G0W0 with spin-orbit coupling gives CsIn4As3S2 in P-4m2, No. 115 a calculated bandgap energy of 1.1 eV.
r2SCAN+rVV10 predicts that a (100)-oriented Ag3SbSe2S2 surface in C2, No. 5 has an IP of 5.8 eV.
r2SCAN+rVV10 predicts that KReN2 in Cmce, No. 64 has a theoretical density of 5.78 g/cm^3, an energy relative to the most stable decomposition products of 94 meV/atom, a cohesive energy per atom of 4.94 eV atom⁻¹ and a total DOS at the Fermi energy of 0.12 per eV per atom.
r²SCAN predicts that ZrCu2Cd in Fm-3m, No. 225 has a magnetization M of 0.0 μ_B/atom.
HSE gives Cs3KLi2(PO4)2 in P1, No. 1 a calculated minimum direct energy gap of 6.52 eV.
r²SCAN predicts that TaNi5 in F-43m, No. 216 has a calculated bandgap energy of 0.0 eV.
an optimally tuned hybrid (PBE-based, with a spin-orbit correction) predicts that SrZn2N2 in P-3m1, No. 164 has a calculated smallest vertical gap minus fundamental gap at the optimally tuned hybrid level of 0.00 eV.
r2SCAN+U+rVV10 predicts that TiSb(PO4)3 in R-3, No. 148 has a compression modulus of 64 GPa.
r²SCAN predicts that zirconium nickel tin in Pnma, No. 62 has a compression modulus of 136 GPa.
r²SCAN predicts that magnesium germanide in Pnma, No. 62 has a calculated bandgap energy of 0.0 eV. When Mg2Ge (cubic, Fm-3m) is measured, the band gap is 0.55 eV.
r²SCAN predicts that HfMnHg4 in P4/nmm, No. 129 has a theoretical density of 12.95 g/cm^3, a cohesive energy per atom of 1.90 eV atom⁻¹ and a total DOS at the Fermi energy of 0.529 per eV per atom.
HSE gives BaZrN2 in P4/nmm, No. 129 a calculated bandgap energy of 2.1 eV. When BaZrN2 (P4/nmm) is measured, the band gap is 1.97 eV (polycrystal, optical absorption edge).
HSE predicts that aluminum orthoborate in C2/c, No. 15 has a calculated bandgap energy of 8.7 eV.
r2SCANh gives Cu6Cd5PdAl6S18 in Cm, No. 8 a ΔHf of -0.9 eV atom⁻¹.
r²SCAN predicts that ScTiN2 in I41/amd has an atomic volume of 10 A^3/atom.
r²SCAN gives Sc3MgCu4 in Im-3m a calculated bandgap energy of 0.0 eV.
r2SCAN+rVV10 gives NaInTe2 in R-3m a G-modulus of 21 GPa and a Young's modulus of 53 GPa.
r²SCAN predicts that ilmenite NiTiO3 in R-3 has an atomic volume of 10 A^3/atom. Experiment gives it a volume of 10.08 Å³/atom (diffraction).
r²SCAN predicts that SrIr2BeB in C2/c, No. 15 has a magnetization M of 0.0 μ_B/atom.
r²SCAN gives Li3Mn5Pt4Sn4 in P-43m a calculated bandgap energy of 0.0 eV.
r²SCAN predicts that the (01-11) surface of LiPb3SiSe4Br3 in P3m1 has a surface energy σ of 0.1 J/m2.
r²SCAN gives Ti5C4N in I4/m, No. 87 a G-modulus of 210 GPa and a Young's modulus of 501 GPa.
r²SCAN predicts that CsY3Al4Te2 in P-6m2 has an atomic volume of 29 A^3/atom.
r2SCAN+rVV10 gives GeAs2O7 in P-1, No. 2 a ΔHf of -1.5 eV atom⁻¹.